Calculated properties

SevenNet-l3i5+D3(BJ) (machine-learned potential) gives InSe (space group R3m, rhombohedral) a ΔHf of -0.5 eV/atom. As measured, InSe (R3m) has a formation enthalpy of -118 kJ/mol (at 298 K).
PBE gives Rb2PdTe2 (space group Immm) (+1.5% biaxial strain in the (001) plane) a mean atomic volume of 38 Å3/atom.